DFT results

monoclinic ordered TaAs0.5P0.5 (space group Pc, No. 7); PET-OMAD-S (machine-learned potential); volume per atom 16 A^3/atom
CdHg3S4 (space group Cm); PBEsol; enthalpy of formation -0.3 eV per atom
tetragonal LaAgSb2 (space group P4/nmm, No. 129); LDA; enthalpy of formation -0.8 eV per atom
B19 WIr, -0.75% biaxial strain in the (001) plane; PBEsol; room-temperature resistivity 10 μΩ-cm
stishovite (SiO2) (space group P42/mnm); PBEsol; volume per atom 8 A^3/atom [expt.: volume 7.75 Å³/atom (diffraction)]
3C-SiC (space group F-43m, No. 216), +2% uniaxial strain along [001], other dimensions held; PBEsol; strain energy per atom 4.809 meV/atom; uniaxial tensile stress (negative in compression) 7.718 GPa
rhombohedral NaNCO (space group R3m, No. 160); PBEsol; C11 35.13 GPa; C12 13.10 GPa; C13 20.40 GPa; C33 90.81 GPa; C44 0.56 GPa
B1 ZnO; PBEsol; highest zone-center phonon frequency of the computed cell 456.2 cm-1
rutile HfO2; PBE; harmonic mean of the directional hole effective masses 2.023 m_e
antifluorite Mg2Si, -0.8% biaxial strain in the (001) plane; PBEsol (remark: doubtful); νH 0.182 [expt.: unstrained Mg2Si (Fm-3m): Poisson's ratio 0.18]
InCuO2 (space group R-3m), on the lattice of ScCuO2; PBE0; calculated lowest direct bandgap 3.874 eV
InP, -0.5% uniaxial strain along [111]; HSE06; calculated band gap Eg 1.3 eV [expt.: unstrained InP (sphalerite, F-43m): band gap 1.35 eV (at Γ)]
hexagonal Ru2MoNi (space group P-6m2, No. 187); SCAN; volume per atom 13 A^3/atom
K8SeS3 (space group Pm-3m); PBEsol; enthalpy of formation -1.1 eV per atom
cubic TaTi3C4 (space group Pm-3m, No. 221); PBEsol; incompressibility 289 GPa
tetragonal Al3SbAs2 (space group I-4m2, No. 119); PET-OMAD-S (machine-learned potential) (remark: doubtful); mean phonon thermal conductivity κph at a temperature of 300 K 31.59 W m-1 K-1; lattice thermal conductivity κ⊥ (normal to c) at 300 K 35.49 W m-1 K-1; orientation-averaged phonon thermal conductivity at 300 K for isotopically pure material 31.94 W m-1 K-1